DFT results

Task: estimate the DFT-PBEsol result for Co₂WReO₈ (space group P2, #3).
Answer: magnetic moment 0.4 μB/atom

Task: estimate the DFT-PBE result for CrFeZnIn (space group P4mm, #99).
Answer: magnetic moment 1.3 μB/atom

Q: What does DFT (r2SCAN) give for TlMn4SbO9 (space group C2/m)?
A: The magnetic moment is 0.9 μB/atom.

Task: estimate the DFT-PBEsol result for Fe₃Ni₅ (space group Pmm2, #25).
Answer: magnetic moment 1.4 μB/atom

Task: estimate the DFT (LDA) result for Fe₂Co₅Ni (space group P4/mmm, #123).
Answer: magnetic moment 1.6 μB/atom

Task: estimate the DFT-PBEsol result for NbV₃O₈ (space group Cm, #8) (spins alternating (010) planes).
Answer: magnetic moment 0.0 μB/atom

Task: estimate the PW91 result for Ta₄OsFe₂Ir (space group R3̄m, #166) (-3.6% uniaxial strain along [0001]).
Answer: magnetic moment 0.5 μB/atom

Task: estimate the MS2 result for VNbSe₄ (space group Cmmm, #65) (-1% biaxial strain in the (001) plane).
Answer: magnetic moment 0.3 μB/atom

Q: What does DFT-PBEsol give for Ca₂HfMnBi₄ (space group P4̄m2, #115) (+0.75% biaxial strain in the (001) plane)?
A: The magnetic moment is 0.4 μB/atom.

Task: estimate the DFT (r2SCAN) result for Ba₂RuNbO₆ (space group P4/mmm, #123).
Answer: magnetic moment 0.1 μB/atom

Q: What does DFT (r2SCAN) give for GdErV₂O₈ (space group I4̄m2, #119)?
A: The magnetic moment is 0.8 μB/atom.

Task: estimate the DFT-PBE result for MnCoB₂ (space group Pmn2₁, #31) (+1.2% uniaxial strain along [001]).
Answer: magnetic moment 0.5 μB/atom
Experimentally, unstrained Co0.5Mn0.5B (alloy, Pnma) has a saturation moment per atom of 0.4245 μB (VSM).

Q: What does SCAN give for TiOF (space group R-3m) (+1% biaxial strain in the (0001) plane, other dimensions held)?
A: The magnetic moment is 0.3 μB/atom.

Task: estimate the RPBE result for CrPI (space group P6̄m2, #187).
Answer: magnetic moment 0.9 μB/atom

Q: What does DFT (r2SCAN) give for Li₄Ag₂V₃F₁₈ (space group C2/m, #12)?
A: The magnetic moment is 0.1 μB/atom.

Q: What does vdW-DF-cx give for rubidium tetrachlorocuprate (space group Cmce, #64) (-1% biaxial strain in the (001) plane)?
A: The magnetic moment is 0.1 μB/atom.

Q: What does DFT (LDA) give for RhNi (space group R3̄m, #166)?
A: The magnetic moment is 0.1 μB/atom.

Q: What does hybrid DFT (HSE06) give for FeTaO4 (space group F222)?
A: The magnetic moment is 0.0 μB/atom.

Task: estimate the DFT-PBEsol result for MnPtNi (space group P3m1, #156) (remark: not the ground state).
Answer: magnetic moment 1.5 μB/atom

Task: estimate the DFT-PBE result for GeReSe₄ (space group P3m1, #156) (at 0.5 GPa).
Answer: magnetic moment 0.1 μB/atom

Task: estimate the DFT (r2SCAN) result for CaMn₂O₄ (space group I4₁/a, #88) (remark: not the ground state).
Answer: magnetic moment 1.1 μB/atom

Q: What does DFT-PBEsol give for TiCr3O6 (space group R3) (-2% uniaxial strain along [1-100])?
A: The magnetic moment is 0.2 μB/atom.

Task: estimate the DFT-PBE result for HfFe₂InSb (space group I4mm, #107).
Answer: magnetic moment 0.0 μB/atom

Task: estimate the DFT-PBEsol result for MnFePtCo₅ (space group Pmmm, #47).
Answer: magnetic moment 1.6 μB/atom

Task: estimate the mBJ result for TiYSc₂O₆ (space group R32, #155) (at 5 GPa).
Answer: magnetic moment 0.1 μB/atom

Q: What does DFT-PBE give for NiPd (space group P6̄m2, #187)?
A: The magnetic moment is 0.5 μB/atom.

Task: estimate the DFT-PBEsol result for MnFeCoNi₅ (space group P4/mmm, #123) (on the lattice of MnFePtNi5) (remark: doubtful).
Answer: magnetic moment 0.7 μB/atom

Q: What does PBE+U give for AgV6O15F (space group Amm2)?
A: The magnetic moment is 0.0 μB/atom.

Q: What does DFT-PBE give for chromium(III) oxide (space group R3̄c, #167) (-0.5% biaxial strain in the (11-20) plane)?
A: The magnetic moment is 0.0 μB/atom.

Task: estimate the DFT-PBEsol result for Cd₂MnO₄ (space group Fmmm, #69) (on the lattice of Pb2MnO4).
Answer: magnetic moment 0.0 μB/atom

Q: What does DFT (LDA) give for TlCrTe₂ (space group P4/mmm, #123)?
A: The magnetic moment is 1.0 μB/atom.

Task: estimate the DFT (LDA) result for FeCoMn2B4 (space group Pm).
Answer: magnetic moment 0.6 μB/atom